ordered MgSc$_2$Te$_{3.5}$Se$_{0.5}$ in No. 160 (treated as non-magnetic) was studied in r2SCAN+rVV10, where its theoretical E$_{gap}$ equals 0.75 eV.
The (010) facet of Sr$_7$Sn$_{23}$Sb$_2$O$_{32}$ in No. 1 was studied in DFT-r2SCAN (remark: may be polar), where its surface energy γ equals 0.36 J m-2.
cubic Mg$_2$Ge was studied in DFT-r2SCAN, where its shear modulus G equals 50 GPa and its Young's modulus of elasticity equals 115 GPa. In the lab, it shows a shear modulus of 46.9 GPa (single crystal, isotropic average of measured single-crystal elastic constants).
Nb$_3$Pd$_7$Te$_2$ in No. 71 was studied in DFT-r2SCAN, where its formation energy from the elements equals -0.40 eV per atom.